Computed values

* Mo1 S2 Te2 W1 in No. 8: r2SCAN+D3(BJ) V/N 22.2 Å³/atom
* SnGeS2 in Cm, (010) surface, 7.9 Å film: HSE03 ionization energy 5.09 eV
* (1 0 0)-oriented alpha-anhydrous cadmium sulfate surface in No. 31, 13.0-Å-thick slab: r2SCAN+D3(BJ) CBM depth below vacuum 4.28 eV
* (1 1 0)-oriented XA-type Cr2CoAl surface, 8.1-Å-thick slab: GGA-PBEsol (remark: doubtful: it includes the strain energy of another functional's geometry) surface energy σ 2.72 J/m^2
* CuPt-ordered InGaAs2 in R3m, (11-20) surface, 6.2 Å film: PBEsol+D3 ionization energy 4.97 eV
* ordered Al0.6Ga0.4N in No. 166, Mg dopant on a Ga site, Mg doping level: 16.7%: GGA-PBE length of lattice vector a 2.935 Å, c 36.14 Å, average nearest-neighbor distance at the 6-coordinate dopant site 2.165 Å, volume change per atom 0.382 %
* C1 N2 Nb2 Ta1 in No. 5, ε_biaxial = +2.4%, strain plane (100) in the ordered-cell basis: DFT-LDA length of lattice vector a 6.315 Å, cell parameter along the b axis 5.227 Å, c 4.193 Å
* ordered In0.5Ga0.5S in No. 186, free-standing 2D crystal, 1 ML: DFT-LDA (remark: doubtful) CBM depth below vacuum 4.23 eV
* magnesium telluride in No. 216, neutral Cu at an interstitial site, supercell size: 32 atoms: LAK largest local spin magnetic moment μ_spin 0.160 μB
* (1 0 0)-oriented As1 Nb1 Si1 surface in No. 129, 13.9-Å-thick slab: GGA-PBEsol mean NN distance 2.569 Å, geometric slab thickness excluding atomic radii 12.17 Å, shortest interatomic distance 2.428 Å
* BiSbSe2Te in R3m, I substituting for Te, 1 in 7: DFT-LDA (remark: doubtful: it includes the strain energy of another functional's geometry) substitution energy E_sub -0.09 eV
* (0 0 1)-oriented ordered CoGe0.5Si0.5 surface in No. 4, 13.5-Å-thick slab: GGA-PBE work function Φ 4.48 eV
* Pt1 Se4 Sn1 in No. 74, Fe dopant on a Pt site, 1 in every 4 substituted: PW91 (remark: doubtful: it includes the strain energy of another functional's geometry) substitution energy E_sub 0.80 eV
* K1 Na2 Nb2 O9 Ta1 in No. 6: revTPSS (remark: doubtful: it includes the strain energy of another functional's geometry) enthalpy of mixing ΔH_mix from the Amm2 end members K3TaNb2O9 and Na3TaNb2O9 0.311 meV per atom
* (0 0 1)-oriented ordered Sc0.5In0.5N surface in No. 141, 4.5-Å-thick slab: GGA-PBEsol CBM depth below vacuum 3.80 eV
* AgCl in R-3m, O substituting for Cl, under +2.4% of biaxial strain in the (111) plane, 1 in 16: GGA-PBE calculated max. energy gap near E_F 0.619 eV, calculated energy gap between occupied and unoccupied states 0.000 eV [lab value: undoped AgCl (Fm-3m): band gap 3.25 eV]
* MnPtSeS3, sheet: r²SCAN (remark: doubtful) ionization energy 6.40 eV
* Bi2O2Te in Fmmm: MACE-MPA-0 (machine-learned potential) V/N 20.6 Å³/atom
* (0 1 0)-oriented Mo2 Ta2 W1 surface in No. 69, 9.1-Å-thick slab: PET-OMat-S (machine-learned potential) surface energy σ 2.67 J/m^2
* ordered W0.5Mo0.5Te2 in No. 51, free-standing 2D crystal, thickness of 3 layers: HSE06@PBE calculated E_gap 1.30 eV
* VF4, sheet: PBE+U largest local spin magnetic moment μ_spin 1.003 μB
* FeCo4 in C2/m, (001) surface, 10.5 Å film: PET-OMat-S (machine-learned potential) surface energy σ 2.56 J/m^2
* (0 0 1)-oriented AuCd-type MoIr surface, 19.2-Å-thick slab: r²SCAN work function Φ 4.99 eV
* (0 0 1)-oriented rocksalt muriate of potash surface, 12.5-Å-thick slab: HSE ionization energy 7.22 eV [lab value: KCl (Fm-3m): ionisation energy 8.72 eV (photoelectric threshold)]
* In2O3 in C2/m, (100) surface, 6.4 Å film: PBE0+D3(BJ) calculated minimum vertical band gap 3.192 eV [lab value: bulk In2O3 (cubic, Ia-3): band gap 2.8 eV (direct)]
* ordered In0.8Ga0.2Sb in No. 44: SevenNet-0 (machine-learned potential) formation energy from the elements -0.12 eV per atom
* (1 0 0)-oriented ordered Sn0.5Ge0.5O2 surface in No. 113, 9.2-Å-thick slab: HSE06@PBE CBM depth below vacuum 5.98 eV
* (1 0 0)-oriented N5 Sc3 Y2 surface in No. 12, 4.8-Å-thick slab: DFT-LDA work function Φ 3.55 eV
* ZrTiCo2Sb2 in P-4m2: r²SCAN calculated E_gap 1.12 eV
* Bi4 Sb2 Te9 in No. 12, free-standing 2D crystal, thickness of 2 layers: rVV10 calculated minimum vertical band gap 0.486 eV
* Pd2 Pt1 in No. 139: DFT-LDA (remark: doubtful) density of states within about 0.4 eV of the Fermi energy 1.597 states/eV per atom
* (11-20)-oriented ordered Mg0.25Cd0.75Te surface in No. 160, 9.2-Å-thick slab: GGA-PBEsol ionization energy 5.43 eV